Compound	Symmetry	System	experiment	Functional	Remark	Result
cadmium oxide	I4/m	uniaxial [100] strain of +3.6%	-	DFT (r2SCAN)	-	lowest zone-centre optic mode frequency (negative when imaginary) 40.38 cm⁻¹
CaPbCdO2ICl	Cm	-	-	DFT (r2SCAN)	-	calculated direct gap Eg,dir 3.587 eV
rock-salt ZrN	Fm-3m	+3% biaxial strain in the (111) plane	ZrN (Fm-3m): plasma energy 7.35 eV (film, 295 K, Drude-Lorentz fit to published optical spectra), plasma energy 7.66 eV (film, 295 K, Drude-Lorentz fit to published optical spectra), plasma energy 8.07 eV (film, 295 K, Drude-Lorentz fit to published optical spectra)	TM	-	mean density of states in a window of roughly ±0.2 eV centred on EF 0.334 states/eV per atom; mean Fermi speed 9.832 10⁵ m/s; Drude plasma energy ħω_p averaged over directions 8.398 eV; bare in-plane plasma frequency ωp,ab 8.344 eV; intraband plasma energy for polarisation parallel to the c axis 8.504 eV; directionally averaged resistivity–mean free path product 7.069 10⁻¹⁶ Ω m²
Ni2Lu3O6	I4/mmm	-	-	DFT (r2SCAN)	-	volume 11.4 A^3/atom
Mo5Ta3	Fmmm	-	-	DFT (PBEsol)	-	lowest zone-centre optic mode frequency (negative when imaginary) 135.5 cm⁻¹; λep 0.259; electronic MFP λe (T = 300 K) 17.64 nm
Li3Cl2At	Imm2	-	-	DFT (PBEsol)	without LO-TO splitting	top zone-centre optical mode 379 cm⁻¹
La4S2TeSeH4	C2/m	(010) in-plane biaxial strain of -1.5%	-	DFT (PBEsol)	without LO-TO splitting	top zone-centre optical mode 1110 cm⁻¹
Cu2InGaO4	Pnnm	-	-	TM	doubtful: it includes the strain energy of another functional's geometry	E_form -1.24 eV/atom
Mo3V	Immm	-	-	DFT (LDA)	-	volume 14.5 A^3/atom
TlBr2I	C2/m	-	-	r2SCAN+rVV10	-	lowest zone-centre optic mode frequency (negative when imaginary) 22.34 cm⁻¹
Zr3C2As	P63/mmc	in the unit cell of Ti3C2As	-	r2SCAN+D3(BJ)	-	mean density of states in a window of roughly ±0.4 eV centred on EF 0.311 states/eV per atom
Ag3YP	P4mm	-	-	mBEEF	-	mean density of states in a window of roughly ±0.2 eV centred on EF 0.335 states/eV per atom
manganese aluminum boride MAB phase	-	uniaxial [100] strain of +1%	-	DFT (PBEsol)	-	lowest zone-centre optic mode frequency (negative when imaginary) 224.2 cm⁻¹
NiCuTe	F-43m	-2% biaxial strain in the (001) plane	-	rMS-RPBEl	-	volume 16.2 A^3/atom
PbB2SnO6	R-3	+3% uniaxial strain along [0001]	-	r2SCAN0+SOC	-	calculated band gap 5.91 eV
Zr3SeS2	R32	-	-	GFN1-xTB (tight binding)	-	bulk modulus B 60 GPa
NiCu4	I4/m	+1.2% biaxial strain in the (001) plane	-	hybrid DFT (HSE06)	-	lowest zone-centre optic mode frequency (negative when imaginary) 151.0 cm⁻¹
K4OBrI	I4mm	-	-	DFT (PBEsol)	-	bulk modulus B 16 GPa
Al2VZr	I4/mmm	-	-	DFT (r2SCAN)	-	lowest zone-centre optic mode frequency (negative when imaginary) 85.68 cm⁻¹; phonon-limited in-plane resistivity ρab at 300 K 17.17 μΩ-cm; phonon-limited resistivity along the c axis at 300 K 22.16 μΩ-cm; λep 0.336; electronic MFP λe (T = 300 K) 8.596 nm
chalcopyrite magnesium silicon nitride	-	-	-	DFT (PBEsol)	-	lowest zone-centre optic mode frequency (negative when imaginary) 289.9 cm⁻¹
HZO	Pc	+1% biaxial strain in (001), no Poisson relaxation	-	DSH+SOC	-	calculated direct gap Eg,dir 6.838 eV
NiCo2Ru2	P2/m	-	-	DFT (r2SCAN)	doubtful	transverse acoustic velocity vT in polycrystalline form 3.309 km s⁻¹; ΘD (elastic) 478.8 K
BiLi2NaI6	R3	(0001) in-plane biaxial strain of +1.5%	-	DFT (r2SCAN)	-	(0001) out-of-plane strain -1.183 %
In4N3P	P-43m	-	-	DFT (PBEsol)	-	volume 17.7 A^3/atom